Computed values

Ca2AuN (space group Fm-3m) by r²SCAN => formation energy per atom -0.35 eV/atom
ZnTe (space group P63/mmc) by PET-MAD-S 1.6 (machine-learned potential) => formation energy per atom -0.24 eV/atom; vs experiment: ZnTe (F-43m): formation enthalpy -28.5 kcal/mol (298 K)
diamond (C) by r²SCAN (remark: without LO-TO splitting) => top zone-centre optical mode 1323 1/cm; vs experiment: highest zone-centre phonon 1332 cm⁻¹ (diamond, single crystal, Raman)
SnGa4Se7 (space group Pc), -0.5% strain applied along the [001] axis by HSE06@PBE => calculated bandgap 2.45 eV; vs experiment: unstrained SnGa4Se7 (monoclinic, Pc): band gap 2.55 eV (single crystal)
RuWO5 (space group I4mm) by vdW-DF-C09 => N(E) within ~0.4 eV of E_F 0.595 states/eV per atom, near-E_F spin polarization -0.35 %, largest atomic spin magnetic moment 0.032 μB
CuIn3 (space group I4/mmm), on the lattice of AgIn3 by optB88-vdW => N(E) within ~0.2 eV of E_F 0.446 states/eV per atom, Fermi-surface average of v_F 12.32 10⁵ m/s
VSTe (space group P3m1) by r2SCAN+rVV10 => calculated bandgap 0.00 eV
CsLiCu2Cl6 (space group I-4m2), at 1.5 GPa by PBEsol => mean atomic volume 21.5 Å³ per atom
wurtzite CuI, +1.6% strain applied along the [0001] axis by WC => calculated bandgap 1.11 eV; vs experiment: unstrained CuI (sphalerite, F-43m): band gap 2.95 eV (298 K, direct)
Y2Sc5AlN8 (space group C222) by LDA => formation energy per atom -2.11 eV/atom
TiVGa5 (space group Pmc21) by r²SCAN => mean atomic volume 15.7 Å³ per atom
ordered Sn0.5Si0.5O2 (space group P63mc) by PBEsol => electron effective mass m* 0.48 mₑ
stannite-type Cu2HgSnSe4 by PBE => mean atomic volume 25.6 Å³ per atom; vs experiment: volume 24.25 Å³/atom (diffraction)
Cd2Mg3S3Se2 (space group R3m) by MACE-MPA-0 (machine-learned potential) (remark: without LO-TO splitting) => top zone-centre optical mode 356 1/cm
FePtCo (space group P3m1) by EAM (force field) => mean atomic volume 12.3 Å³ per atom
Na2LiFe6F18 (space group P321) by r²SCAN => magnetic moment 0.07 μB/atom